DFT results

Crystal  Symmetry  System  measured  Method  Cell volume per atom [Å³/atom]
InZnSb  R3m, No. 160  -  -  GGA-PBEsol  24.6
TiAl4  I4/m  -  -  r²SCAN+D3(BJ)-ATM+SOC  15.7
SrZrO3 (SZO)  Pnma, No. 62  +1% (100) biaxial strain  unstrained SrZrO3 (Pnma): volume 13.79 Å³/atom (diffraction)  GGA-PBEsol  13.8
NiGe (nickel germanide)  C2/m, No. 12  -  NiGe (Pnma): volume 13.40 Å³/atom (diffraction)  optB86b-vdW  13.6